Simulation summary

Mn3Li3CN2 (P4/nmm)
functional: r²SCAN
mass per unit volume: 4.07 g/cm^3
cohesive energy: 3.84 eV/atom
DOS at the Fermi level: 0.241 per eV per atom

VBiCa2O6 (Cmc2_1)
functional: HSE06
computed band gap E_g: 4.11 eV

PaN2 (C2/c)
functional: r²SCAN
magnetic moment per atom: 0.27 μB/atom

Ba2MnSbO6 (I4/mmm)
functional: r²SCAN
largest atomic magnetic moment: 3.28 μB
magnetization: 0.35 T
ferromagnetic stabilization energy relative to the lowest competing magnetic order: 14 meV per magnetic atom

V2O5 (C2/m)
functional: r²SCAN+rVV10
mean atomic volume: 13.0 Å3/atom
measured: V2O5 (Pmmn): volume = 12.65 Å³/atom (diffraction)

ScLaCaO4 (C2/m)
functional: GGA-PBE
mass per unit volume: 4.73 g/cm^3
formation energy with respect to competing phases: 81 meV/atom
cohesive energy: 6.52 eV/atom

MoNaO2 (R-3m)
functional: r²SCAN
largest atomic magnetic moment: 0.75 μB
magnetization: 0.00 T
abs((N_↑ − N_↓)/(N_↑ + N_↓)) at E_F: 0.0 %
ferromagnetic stabilization energy relative to the lowest competing magnetic order: -30 meV per magnetic atom

Y2Li3AsP2 (R-3m)
functional: HSE06
computed band gap E_g: 0.20 eV

Cd3Sb2 (P-1)
functional: r²SCAN+rVV10
mean atomic volume: 29.9 Å3/atom

Cs3RuO5 (I4/mcm)
functional: r²SCAN
mass per unit volume: 4.66 g/cm^3

Ir2HfGd (Fm-3m)
functional: r²SCAN
mean atomic volume: 18.9 Å3/atom

LaBO3 (R-3c)
functional: GW (G0W0@r²SCAN)
computed band gap E_g: 7.07 eV

GaAuCl4 (P-42c)
functional: HSE06
computed minimum direct band gap: 3.56 eV

Ba9Pd (P21/m)
functional: r²SCAN
magnetic moment per atom: 0.00 μB/atom

PdEuH3 (Pm-3m)
functional: GGA-PBE
enthalpy of formation: -0.53 eV/atom

NiFe2NbO6 (R3)
functional: r²SCAN
computed minimum direct band gap: 0.32 eV

ZnK4P2 (R-3m)
functional: GGA-PBE
mean atomic volume: 34.9 Å3/atom
measured: volume = 34.53 Å³/atom (diffraction)

wurtzite beryllium telluride (P6_3mc)
functional: HSE06
mean atomic volume: 22.3 Å3/atom

Ti3Hf2Si3 (P6_3/mcm)
functional: r²SCAN
enthalpy of formation: -0.66 eV/atom

Fe8Ge3O16 (Cm)
functional: r²SCAN+U
largest atomic magnetic moment: 3.96 μB
magnetization: 0.00 T
ferromagnetic stabilization energy relative to the lowest competing magnetic order: -76 meV per magnetic atom

LuTl2NaF6 (Fm-3m)
functional: HSE06
mean atomic volume: 17.5 Å3/atom

Mn2La2SiO7 (P-42_1m)
functional: HSE06
enthalpy of formation: -2.89 eV/atom

RbBaHgBi (F-43m)
functional: r²SCAN
enthalpy of formation: -0.72 eV/atom

HgMgBaAs2 (P3m1), no spin
functional: r²SCAN+rVV10
mass per unit volume: 6.32 g/cm^3
cohesive energy: 3.05 eV/atom
DOS at the Fermi level: 0.003 per eV per atom

(PCl4)(ICl2) (P-421m)
functional: r²SCAN+rVV10
magnetic moment per atom: 0.00 μB/atom

LaSeF (P63/mmc)
functional: HSE06
computed minimum direct band gap: 2.62 eV
mass per unit volume: 6.21 g/cm^3
formation energy with respect to competing phases: -10 meV/atom
measured: band gap = 2.81 eV (powder, diffuse reflectance)

Nb2Zn3K2S9 (P1)
functional: r²SCAN
mean atomic volume: 27.0 Å3/atom

half-Heusler NiScSb
functional: r²SCAN+rVV10
computed band gap E_g: 0.35 eV
measured: band gap = 0.38 eV (Arrhenius fit of resistivity)

MoMnSn4 (I422)
functional: r²SCAN
mean atomic volume: 20.8 Å3/atom

Ru2EuGe2 (I4/mmm)
functional: r²SCAN
bulk modulus B_0: 107 GPa

ordered Cs0.5Rb0.5CrBr3 (P4/mmm)
functional: r²SCAN+rVV10
enthalpy of formation: -1.44 eV/atom

Cu2Ni(CN)3 (Cmc21)
functional: r²SCAN
magnetic moment per atom: 0.00 μB/atom